Within PBE0@PBE, SrCaO2 (space group Pnma) is found to have a calculated VBM–CBM gap of 5.5 eV.
Within HSE06@PBE, GaAlO3 (space group Cm) ((010) biaxial strain, ε = -2%) is found to have a calculated VBM–CBM gap of 5.0 eV. Experiment gives GaAlO3 (alloy, R-3c) a band gap of 6.45 eV (film, XPS energy-loss onset).
BaSrTi2O6 (space group P4mm) ([100] axis strained uniaxially by +1.2%) was studied in PBE0, where its calculated VBM–CBM gap equals 4.0 eV. In the lab, Ba0.5Sr0.5TiO3 (alloy, Pm-3m) shows an optical gap of 3.96 eV (film).
Within HSE06@PBE, cubic CsPbF3 ([111] axis strained uniaxially by +0.5%) is found to have a calculated VBM–CBM gap of 3.3 eV.